Simulation summary

DD-RSH-CAM with spin-orbit coupling gives defect chalcopyrite CdGa2S4 (I-4) (with r2SCAN cell and atomic positions) a calculated bandgap of 3.89 eV. Experimentally, CdGa2S4 (I-4) has a band gap of 3.44 eV (defect chalcopyrite, 298 K). vdW-DF3-opt2 gives BaMgF4 (Cmc21) a heat of formation of -3.89 eV/atom. PBE gives rock-salt NaBr (Fm-3m) a static εr of 7.2. As measured, it has a static permittivity of 5.99 (NaCl structure). PBEsol gives CuAl2O4 spinel a spin moment per Cu atom of 0.62 Bohr magnetons. HSE06+D3 gives Sr2CuO2Br2 (I4/mmm) a calculated Eg^dir of 3.32 eV. r2SCANh predicts that tetragonal Cr5Si3 has an atomic volume of 12.9 Å³ per atom. In the lab, it shows a volume of 12.18 Å³/atom (diffraction). PBEsol predicts that YAg2 (I4/mmm) has an atomic volume of 20.5 Å³ per atom. PBEsol gives hexagonal CdSe a heat of formation of -0.57 eV/atom. In the lab, it shows a formation enthalpy of -136.6 kJ/mol, or -0.7079 eV/atom (α, 298.15 K, emf). PBE predicts that LaCuOSe (P4/nmm) has a heat of formation of -2.01 eV/atom. r2SCAN+rVV10 predicts that LuCoC2 (Amm2) has a unit-cell edge length a of 3.413 angstrom, a unit-cell parameter b of 4.436 angstrom and a lattice constant c of 5.900 angstrom. Experimentally, it has a = 3.423, b = 4.489, c = 5.992 Å (orthorhombic CeNiC2-type, 298 K, Amm2 setting, single crystal XRD, on the paper's own axes). vdW-DF-cx gives Co3Al2Si3O12 garnet a unit-cell edge length a of 11.449 angstrom. When it is measured, a = 11.459 Å (diffraction). r2SCANh predicts that RbClO3 (R3m) has a unit-cell edge length a of 6.075 angstrom and a lattice constant c of 8.092 angstrom. Experimentally, it has a = 6.089, c = 8.174 Å. rev-vdW-DF2 predicts that orthorhombic SrPbO3 has a unit-cell edge length a of 6.073 angstrom, a unit-cell parameter b of 8.400 angstrom and a lattice constant c of 5.904 angstrom. Experimentally, it has a = 5.951 Å (powder X-ray diffraction, on the paper's own axes). revPBE gives layered perovskite Sr2Nb2O7 (Cmc21) a heat of formation of -2.78 eV/atom. B3LYP gives LiF (Fm-3m) a compression modulus of 74 GPa. In experiments on LiF (Fm-3m), the bulk modulus is 67.1 GPa (NaCl structure, 298 K, adiabatic). r2SCANh gives phenacite-type Zn2GeO4 a heat of formation of -1.77 eV/atom. PET-OMat (a learned potential that was trained on PBE), at its own relaxed structure and not DFT's predicts that B11 ZrAg (P4/nmm) has a heat of formation of -0.14 eV/atom. rVV10 predicts that monoclinic WO3 (P21/c) (remark: it relaxed far from the starting structure) has a heat of formation of -2.33 eV/atom. In the lab, WO3 (P21/c) shows a formation enthalpy of -842.9 kJ/mol, or -2.184 eV/atom. r2SCAN-L gives fluorite-type SrCl2 (remark: without LO-TO splitting) a highest-frequency Γ mode without LO–TO splitting of 183 1/cm. BLYP gives Mg2Si (Fm-3m) (remark: without LO-TO splitting) a highest-frequency Γ mode without LO–TO splitting of 250 1/cm. Experimentally, Mg2Si (Fm-3m) has a highest zone-centre phonon of 267 cm⁻¹ (at 300 K). r2SCANh gives Bi12GeO20 (I23) a calculated Eg^dir of 4.00 eV. PBEsol predicts that FePS3 (C2/m) has a net magnetization of 0.00 μB per atom. PBE predicts that YGa2 (P6/mmm) has a heat of formation of -0.66 eV/atom. Experiment gives it a formation enthalpy of -204.3 kJ/mol (powder, high-temperature direct synthesis calorimetry). G0W0 and the Bethe-Salpeter equation, for the lowest exciton, which may be dark or indirect predicts that alpha-MoO3 (Pnma) (on the r2SCAN+rVV10 structure) (remark: estimated for the indirect exciton, with the direct one at 3.65 eV) has a calculated optical gap of 2.68 eV. In experiments on it, the band gap is 2.9 eV.